DFT results

| Compound | Space group | System | Method | Remark | Result | measured |
|---|---|---|---|---|---|---|
| w-boron nitride | - | - | DFT-LDA | - | G_VRH 405.3 GPa; isotropic Young's modulus in the Voigt–Reuss–Hill (VRH) scheme 911.6 GPa; single-crystal elastic constant C11 992.2 GPa; single-crystal elastic constant C12 148.5 GPa; single-crystal elastic constant C13 65.46 GPa | BN (zincblende, F-43m): shear modulus = 410 GPa (ceramic, resonance ultrasound spectroscopy with micromechanics correction); BN (α, P63/mmc): Young's modulus = 84.83 GPa (ceramic, 298 K, hot-pressed, parallel to pressing direction) |
| WN | C2/m | - | vdW-DF-cx | - | mean density of states in a window of roughly ±0.2 eV centred on E_F 0.202 states/eV per atom; average Fermi velocity 6.106 10⁵ m/s; ΔE relative to the NiAs-type structure 120.2 meV/atom | - |
| Sc2Ru2GeSi | Pmn21, No. 31 | - | DFT (PBE) | - | ρ_calc 6.559 g cm⁻³; average distance from each atom to its closest neighbor 2.566 Å; a-axis lattice constant 4.208 Å; lattice constant b 6.677 Å; cell parameter along the c axis 7.079 Å; ⟨d⟩ from the Sc site to its 16 NNs 3.100 Å | - |
| nickel monosilicide | Pmmn, No. 59 | +2.4% strain along [010], no Poisson relaxation | DFT (PBEsol) | - | average distance from each atom to its closest neighbor 2.339 Å; shortest Ni–neighbor distance in the first coordination shell 2.339 Å; maximum first-shell bond length around nickel 2.674 Å | - |
| PbZnSSe | P3m1, No. 156 | - | DFT (PBEsol) | - | ρ_calc 5.914 g cm⁻³; average distance from each atom to its closest neighbor 2.506 Å; a-axis lattice constant 3.902 Å; cell parameter along the c axis 8.167 Å; ⟨d⟩ from the Pb site to its 4 NNs 2.937 Å | - |
| La2TiGaO6 | P4/mmm, No. 123 | - | r2SCAN+D3(BJ)-ATM | - | magnetic moment per atom 0.08 μB per atom | - |
| caesium hexafluorobismuthate | R-3, No. 148 | - | DFT (PBE) | - | wavenumber of the lowest-lying optical phonon at the Brillouin zone centre (negative if imaginary) 47.94 cm⁻¹; mean electronic dielectric constant ε_∞ 2.197; n_avg (long-wavelength limit, mean over directions) 1.482; Δn (n_e − n_o) 0.010 | - |
| TlSbO3 | R-3, No. 148 | - | PET-OMAD-S (machine-learned potential) | doubtful: it relaxed to a cell whose proportions differ from the given one's by over 8% | G_VRH 10.30 GPa; isotropic Young's modulus in the Voigt–Reuss–Hill (VRH) scheme 26.31 GPa; single-crystal elastic constant C11 103.8 GPa; single-crystal elastic constant C12 44.89 GPa; single-crystal elastic constant C13 2.24 GPa; single-crystal elastic constant C33 4.98 GPa | - |
| In2PSb | P3m1, No. 156 | P3m1 site ordering, fraction of unlike pairs = 25% | HSE03 | - | calculated band-gap energy 0.00 eV | - |
| Co3Sn2O8 | P21/c, No. 14 | - | r2SCAN meta-GGA | - | maximum spin magnetic moment on a single atom 2.880 μB | - |
| MgZn7O8 | Pm, No. 6 | -1.5% uniaxial strain parallel to [001] | GLLB-SC | - | calculated smallest valence-to-conduction band gap at the same k-point 2.660 eV | - |
| Pb2TiNbO6 | P4/mmm, No. 123 | [100], [001] shear strain component = +3% | PET-OMat-S (machine-learned potential) | - | E_strain 2.431 meV/atom; tangential stress 1.952 GPa | - |
| HfZrTa2O8 | Pmmm, No. 47 | - | DFT (PBE) | - | average volume per atom 12.5 Å³/atom | - |
| CdHg4Te5 | I-4m2, No. 119 | -1.5% (100) biaxial strain | DFT (PBE) | - | cell parameter along the c axis 32.55 Å; ρ_calc 7.133 g cm⁻³; average distance from each atom to its closest neighbor 2.859 Å; shortest Cd–neighbor distance in the first coordination shell 2.849 Å; maximum first-shell bond length around cadmium 2.862 Å; lattice strain Δd/d_0 of the (100) planes 1.317 % | - |
| zirconium(IV) silicate | Cmmm, No. 65 | - | DFT (PBE) | - | average volume per atom 10.6 Å³/atom | ZrSiO4 (I41/amd): volume = 10.90 Å³/atom (diffraction) |
| Ge2Ga2O5 | P-3m1, No. 164 | - | r2SCAN+rVV10 | - | heat of formation -1.27 eV per atom | - |
| Ga2AlP3 | I-4m2, No. 119 | +1.5% (001) biaxial strain | DFT (PBEsol) | - | lattice strain Δd/d_0 of the (001) planes -1.430 % | - |
| BaSrTi2O6 | P4/mmm | - | PET-OMat-S (machine-learned potential) | doubtful: the cells may differ in a second way, such as a distortion that only some of them made, so their differences needn't come from the stated change | average volume per atom 12.7 Å³/atom | - |
| In4N3As | Pmm2 | - | DFT (PBE) | - | ρ_calc 6.367 g cm⁻³; average distance from each atom to its closest neighbor 2.258 Å; a-axis lattice constant 3.709 Å; lattice constant b 7.621 Å; cell parameter along the c axis 5.316 Å; first-shell ⟨d⟩ at the In site 2.224 Å | - |
| Nb2S2TeSe | R3m, No. 160 | -0.75% (0001) biaxial strain | DFT-LDA | - | mean density of states in a window of roughly ±0.4 eV centred on E_F 0.766 states/eV per atom | - |
| NaMgGaO3 | C2/c, No. 15 | - | r2SCAN+D3(BJ)-ATM | - | hole eff. mass (directional harmonic avg.) 2.307 mₑ | - |
| Sn6MgZnO8 | - | sheet, +2% biaxial strain in its plane | r2SCAN meta-GGA | doubtful | electron affinity (EA) 2.07 eV | - |
| Li2MnF6 | P42/mnm | -2.4% biaxial strain in the (001) plane | DFT (PBEsol) | - | average volume per atom 9.8 Å³/atom | unstrained Li2MnF6 (P-3m1): volume = 10.44 Å³/atom (diffraction) |
| tantalum diboride | P63/mmc, No. 194 | - | DFT-LDA | doubtful: it includes the strain energy of another functional's geometry | heat of formation -0.74 eV per atom | TaB2 (hexagonal, P6/mmm): formation enthalpy = -52 kcal/mol |